tetragonal La₂Zn₂PSbO₂ (No. 99), -1.5% [100] uniaxial strain / GAM (remark: without LO-TO splitting) / highest-frequency Γ mode without LO–TO splitting 396 1/cm
orthorhombic InGaMgO₄ (No. 74) / PET-OMat-S (machine-learned potential) (remark: without LO-TO splitting) / highest-frequency Γ mode without LO–TO splitting 609 1/cm
trigonal CsKZrF₆ (No. 149), (101̄0) biaxial strain, ε∥ = -4.5%, ε⊥ = 0 / PBEsol (remark: without LO-TO splitting) / highest-frequency Γ mode without LO–TO splitting 573 1/cm
monoclinic CsRbLi₄Cl₆ (No. 12) / r2SCAN (remark: without LO-TO splitting) / highest-frequency Γ mode without LO–TO splitting 364 1/cm
triclinic BaCaGe₄O₁₀ (No. 1) / r2SCAN (remark: without LO-TO splitting) / highest-frequency Γ mode without LO–TO splitting 847 1/cm
orthorhombic Ga₅N₄P (No. 44) / PET-OMAD-S (machine-learned potential) (remark: without LO-TO splitting) / highest-frequency Γ mode without LO–TO splitting 632 1/cm
antiperovskite Ba3SnO (Pm-3m) / LDA (remark: without LO-TO splitting) / highest-frequency Γ mode without LO–TO splitting 176 1/cm
tetragonal Ba₂PtH₄ (No. 139) / r2SCAN (remark: without LO-TO splitting) / highest-frequency Γ mode without LO–TO splitting 2027 1/cm
trigonal GaAl₅N₆ (No. 156), -3% [0001] uniaxial strain / PBEsol (remark: without LO-TO splitting) / highest-frequency Γ mode without LO–TO splitting 877 1/cm
Cd5Se3Te2 (R3m), +0.75% uniaxial strain along [0001] / MACE-MPA-0 (machine-learned potential) (remark: without LO-TO splitting) / highest-frequency Γ mode without LO–TO splitting 177 1/cm
monoclinic Zr₂CoNi (No. 11) / r2SCAN (remark: without LO-TO splitting) / highest-frequency Γ mode without LO–TO splitting 220 1/cm
NbV2C2 (R-3m) / PBEsol (remark: without LO-TO splitting) / highest-frequency Γ mode without LO–TO splitting 644 1/cm
La2AgCu (Amm2) / r2SCAN (remark: without LO-TO splitting) / highest-frequency Γ mode without LO–TO splitting 127 1/cm
tetragonal RaAuOF (No. 129) / PBEsol (remark: without LO-TO splitting) / highest-frequency Γ mode without LO–TO splitting 340 1/cm
rhombohedral Ti₂W₅ (No. 166) / EAM (force field) (remark: without LO-TO splitting) / highest-frequency Γ mode without LO–TO splitting 298 1/cm
rhombohedral MoNi₃ (No. 166) / HSE06 (remark: doubtful: the cell isn't fully relaxed; without LO-TO splitting) / highest-frequency Γ mode without LO–TO splitting 255 1/cm
trigonal HgCd₃SeTe₃ (No. 156) / r2SCAN (remark: without LO-TO splitting) / highest-frequency Γ mode without LO–TO splitting 180 1/cm
orthorhombic Mg₂GeO₄ (No. 74), +1% [001] uniaxial strain / HSE06 (remark: without LO-TO splitting) / highest-frequency Γ mode without LO–TO splitting 810 1/cm [experimental value: unstrained Mg2GeO4 (Fd-3m): highest zone-centre phonon 777 cm⁻¹ (powder, Raman)]
MoWSi4 (Cmmm) / r2SCAN (remark: without LO-TO splitting) / highest-frequency Γ mode without LO–TO splitting 446 1/cm
trigonal Ga₃AlPAs₃ (No. 156), +2% equibiaxial strain in (0001) / r2SCAN (remark: without LO-TO splitting) / highest-frequency Γ mode without LO–TO splitting 375 1/cm
trigonal AgAlS₂ (No. 156), +1.5% equibiaxial strain in (0001) / PBEsol (remark: without LO-TO splitting) / highest-frequency Γ mode without LO–TO splitting 431 1/cm
orthorhombic SnSiO₄ (No. 17) / rigid-ion Morse (force field) (remark: without LO-TO splitting) / highest-frequency Γ mode without LO–TO splitting 1032 1/cm
cubic Ir₂Si (No. 225) / PBEsol (remark: without LO-TO splitting) / highest-frequency Γ mode without LO–TO splitting 390 1/cm
hexagonal ZrPtGa (No. 194), +0.75% [112̄0] uniaxial strain / PET-MAD-S 1.6 (machine-learned potential) (remark: without LO-TO splitting) / highest-frequency Γ mode without LO–TO splitting 255 1/cm